Computed values

Formula & Space group & System & observed & Functional & Result \\
\hline
tetragonal Ag$_7$Ni$_2$ & I4/mmm & started as I4/mmm & - & r2SCAN & formation energy 0.15 eV atom⁻¹ \\
tetragonal RhPdP & P4/nmm & - & - & SevenNet-l3i5 (machine-learned potential) & shear modulus (VRH average) 32.18 GPa; polycrystalline Young's modulus (Hill) 91.32 GPa; elastic constant C$_{11}$ 223.0 GPa; elastic constant C$_{12}$ 148.5 GPa; elastic constant C$_{13}$ 165.0 GPa; elastic constant C$_{33}$ 325.5 GPa \\
trigonal Mg$_4$SnSiO$_8$ & P3m1 & - & - & rigid-ion Morse (force field) & elastic constant C$_{11}$ 107.8 GPa; elastic constant C$_{12}$ 92.33 GPa; elastic constant C$_{13}$ 61.77 GPa; elastic constant C$_{33}$ 263.3 GPa; elastic constant C$_{44}$ 20.88 GPa \\
YAl3O6 & R-3 & - & - & HSE06 & calculated smallest valence-to-conduction band gap at the same k-point 6.922 eV; direction-averaged hole mass m$_h$ (harmonic mean) 1.304 m₀ \\
rhombohedral InGaP$_2$ & R3m & R3m order with 38% unlike pairs & - & r2SCAN & ΔE relative to the R3m ordered structure (25% unlike pairs) 0.521 meV/atom \\
monoclinic Ti$_4$MnSe$_8$ & C2/m & - & - & PET-OMat-S (machine-learned potential) & softest optical mode frequency at q = 0 (negative if unstable) 94.13 cm⁻¹ \\
trigonal CsCaBiBr$_6$ & P312 & - & - & HSE06 & atomic volume 44.0 Å³/atom \\
monoclinic BaCdTiSe$_4$ & P2$_1$/m & - & - & r2SCAN & direction-averaged hole mass m$_h$ (harmonic mean) 1.122 m₀ \\
WSSe & P3m1 & +1.5% biaxial strain in the (0001) plane & WSSe (R3m): optical gap 1.84 eV (film, 1 layer, photoluminescence band centre) & N12-SX & calculated band gap E$_g$ 0.75 eV \\
trigonal Nb$_3$CrAl$_2$Si$_2$ & P3m1 & - & - & LDA & electronic DOS in a window of about ±0.2 eV centered on the Fermi energy 0.641 states/eV per atom \\
tetragonal Hf$_2$ZrSiSe$_8$ & P$\bar{4}$2m & - & - & SevenNet-0 (machine-learned potential) & shear modulus (VRH average) 18.74 GPa; polycrystalline Young's modulus (Hill) 52.59 GPa; elastic constant C$_{11}$ 118.0 GPa; elastic constant C$_{12}$ 77.97 GPa; elastic constant C$_{13}$ 74.32 GPa; elastic constant C$_{33}$ 123.8 GPa \\
tetragonal Mg$_2$HgZnS$_4$ & I$\bar{4}$2m & - & - & PBEsol & formation energy -0.95 eV atom⁻¹ \\